Calculated properties

rhombohedral HfLa2MgO6 in R-3, No. 148 by hybrid DFT (HSE06) -> theoretical min. direct gap 6.453 eV, directionally averaged hole effective mass (harmonic mean) 1.054 mₑ
tetragonal AgY2Cd in P4/mmm, No. 123, biaxially strained by +2.4% in the (001) plane by HISS -> density of states within about 0.2 eV of the Fermi energy 0.518 states/eV per atom, ⟨vF⟩ 6.200 10⁵ m/s, ⟨σ∥⟩ (tension positive) 3.030 GPa
tetragonal Co2ZrLa in P4/mmm, No. 123 by DFT (PBEsol) (remark: doubtful) -> ⟨vF⟩ 2.599 10⁵ m/s
rhombohedral YRbS2 in R3m, No. 160 by DD-RSH-CAM -> theoretical band gap Eg 4.11 eV; vs measured: YRbS2 (R-3m): optical gap = 4.04 eV (at room temperature, from photoluminescence excitation spectra, on an Eu-doped single crystal)
orthorhombic NiY in Cmcm, No. 63 by DFT (PBEsol) -> lowest zone-centre optic mode frequency (negative when imaginary) 131.7 1/cm
Pb4Se3S5 in Cm by hybrid DFT (HSE06) -> mean atomic volume 27.5 A^3/atom
cubic Ni3RuSi8 in Pm-3m, No. 221 by MACE-MPA-0 (machine-learned potential) -> mean atomic volume 13.9 A^3/atom
cubic Sc3LuN4 in P-43m, No. 215 by MN15 -> theoretical band gap Eg 4.91 eV
rhombohedral CdPb3Se3Te in R3m, No. 160 by hybrid DFT (HSE06) -> theoretical band gap Eg 1.01 eV
monoclinic MnSbO2I in P21/m, No. 11, in the unit cell of CdSbO2I by hybrid DFT (HSE06) -> theoretical band gap Eg 2.95 eV
tetragonal ZnAgCu2 in P4/mmm, No. 123 by PET-OMat-S (machine-learned potential) -> bulk modulus 111 GPa
cubic PdCoSi in F-43m, No. 216 by DFT (PBEsol) -> bulk modulus 194 GPa